Computed values

With vdW-DF3-opt2, we obtain for alpha-KHF₂ (remark: without LO-TO splitting) a highest phonon wavenumber at q = 0 (without LO–TO splitting) of 1477 1/cm. Experiment gives it a highest zone-centre phonon of 1450 cm⁻¹ (infrared absorption between 90 and 293 K).
With PET-MAD, harmonic, on a structure that the potential relaxed and DFT didn't, we obtain for ZrSnS₃ (space group Pnma, No. 62) (remark: without LO-TO splitting) a highest phonon wavenumber at q = 0 (without LO–TO splitting) of 335 1/cm. Measurements on it find a highest zone-centre phonon of 331.5 cm⁻¹ (single crystal, 5 K, Raman).
With optB88-vdW, we obtain for alpha-Cr₂O₃ (remark: without LO-TO splitting) a highest phonon wavenumber at q = 0 (without LO–TO splitting) of 630 1/cm.
Calculations on Sn4As3 (space group R-3m) with PBEsol, harmonic, on the crystal relaxed again in that (remark: without LO-TO splitting) yield a highest phonon wavenumber at q = 0 (without LO–TO splitting) of 165 1/cm. Measurements on Sn4As3 (R3m) find a highest zone-centre phonon of 178 cm⁻¹ (single crystal, polarized Raman).
With MS2, we obtain for rock salt LiCl (remark: without LO-TO splitting) a highest phonon wavenumber at q = 0 (without LO–TO splitting) of 201 1/cm. Measurements on LiCl (Fm-3m) find a highest zone-centre phonon of 201 cm⁻¹ (film, far-infrared transmission).
Calculations on chalcopyrite CdSiP₂ with BEEF-vdW (remark: without LO-TO splitting) yield a highest phonon wavenumber at q = 0 (without LO–TO splitting) of 461 1/cm.
Calculations on InSb-I with r²SCAN+D4 (remark: without LO-TO splitting) yield a highest phonon wavenumber at q = 0 (without LO–TO splitting) of 176 1/cm. In the lab, InSb (F-43m) shows a highest zone-centre phonon of 179.6 cm⁻¹ (zincblende, 300 K, polarized micro-Raman).
With OFR2, we obtain for cadmoselite (CdSe) (remark: without LO-TO splitting) a highest phonon wavenumber at q = 0 (without LO–TO splitting) of 186 1/cm.